First-principles data

HfSnO₄ (space group #123), at a pressure of 4 GPa | r²SCAN | cell volume per atom 10.6 A^3/atom
MnNiTe₂ (space group #166) | GGA-PBE (remark: doubtful) | electronic DOS in a window of about ±0.2 eV centered on the Fermi energy 0.453 states/eV per atom | ⟨vF⟩ 4.772 10⁵ m/s | degree of spin polarisation around EF 20.33 % | max. atomic spin moment ms 3.632 μ_B
GaN, at a pressure of 5 GPa | GFN1-xTB (tight binding) | cell volume per atom 12.4 A^3/atom [lab value: GaN (P63mc) at ambient pressure: volume 11.52 Å³/atom (diffraction)]
ZrSiC2 (space group R3m), +2.25% uniaxial strain along [0001] | DFT-LDA | E_strained − E_unstrained 6.579 meV/atom | uniaxial stress (tension positive) 7.321 GPa
HfSe₂ (space group #225) | PET-MAD-S 1.6 (machine-learned potential) (remark: doubtful: it includes the strain energy of another functional's geometry) | energy relative to the P21/c phase 269.8 meV/atom
Sn₃C₂Ge (space group #186), (112̄0) biaxial strain, ε = +1.5% | PET-OMAD-S (machine-learned potential) | cell volume per atom 19.7 A^3/atom
Ti3NbCo8 (space group R3m), +1.5% biaxial strain in the (11-20) plane | GGA-PBEsol (remark: doubtful) | electronic DOS in a window of about ±0.4 eV centered on the Fermi energy 1.469 states/eV per atom
SnSeS (space group #1), (001) biaxial strain, ε = +1% | PBE+D3(BJ) | calculated energy gap 0.62 eV [lab value: SnSeS (alloy, P-3m1): band gap 1.59 eV (nanostructure, diffuse reflectance)]
inverse perovskite La₃InN, (001) biaxial strain, ε = +1.2% | MS2 | electronic DOS in a window of about ±0.2 eV centered on the Fermi energy 0.487 states/eV per atom
YIn₂N₃ (space group #164) | r²SCAN | cell volume per atom 13.3 A^3/atom
HfPtS₄ (space group #10), (100) biaxial strain, ε = +0.75% | PBE+D3(BJ) | lowest optical phonon frequency at Γ (imaginary shown as negative) -78.39 cm^-1
La₃HgN (space group #221), at a pressure of 1 GPa | PBE+D3 | cell volume per atom 25.5 A^3/atom
HfCoSi (space group #216) | r²SCAN | electronic DOS in a window of about ±0.2 eV centered on the Fermi energy 0.875 states/eV per atom | ⟨vF⟩ 2.307 10⁵ m/s | degree of spin polarisation around EF -68.75 % | max. atomic spin moment ms 0.576 μ_B
InAlSb2 (space group R3m), +2.25% shear strain between [1-100] and [0001] | HSE06@PBE | calculated energy gap 0.75 eV
SiSn (space group R3m) | GGA-PBEsol | calculated density 4.546 g/cm³ | mean distance to the closest neighbouring atom 2.521 angstrom | a-axis lattice constant 4.222 angstrom | c 52.11 angstrom | Sn-site bond length averaged over the 4 nearest neighbours 2.675 angstrom
alpha-NaAlO₂, +2.4% biaxial strain parallel to (0001), zero out-of-plane strain | HSE06@PBE | calculated minimum direct band gap 6.069 eV
In4GaPAs4 (space group I4mm), -3% uniaxial strain along [100] | GGA-PBE | electronic DOS in a window of about ±0.2 eV centered on the Fermi energy 0.539 states/eV per atom | E_strained − E_unstrained 3.834 meV/atom | uniaxial stress (tension positive) -1.868 GPa
spinel Ni₂GeO₄ | rigid-ion Morse (force field) | cell volume per atom 10.1 A^3/atom
Sn₆As₃I₂Cl (space group #12), at a pressure of 0.5 GPa | GGA-PBE | electronic DOS in a window of about ±0.4 eV centered on the Fermi energy 0.147 states/eV per atom
alpha-WP₂, at a pressure of 6 GPa | PET-OMat-S (machine-learned potential) | cell volume per atom 14.4 A^3/atom [lab value: WP2 (C2/m) at ambient pressure: volume 14.60 Å³/atom (diffraction)]
HfZrVN₃ (space group #164), P3̄m1 ordered phase, 33% dissimilar pairs | GGA-PBE | calculated density 9.217 g/cm³ | mean distance to the closest neighbouring atom 2.192 angstrom | a-axis lattice constant 3.160 angstrom | c 15.11 angstrom
Li2SrTaNbO7 (space group Cmcm) | GGA-PBE | reciprocal of the direction-averaged inverse hole effective mass 1.647 m_0
WC (space group #186) | GGA-PBE | cell volume per atom 12.7 A^3/atom [lab value: WC (P-6m2): volume 10.32 Å³/atom (diffraction)]
GaAl₂N₃ (space group #156) | PBEsol0 | calculated minimum direct band gap 5.008 eV [lab value: GaAl2N3 (alloy, P63mc): band gap 4.87 eV (film, optical transmittance and reflectance)]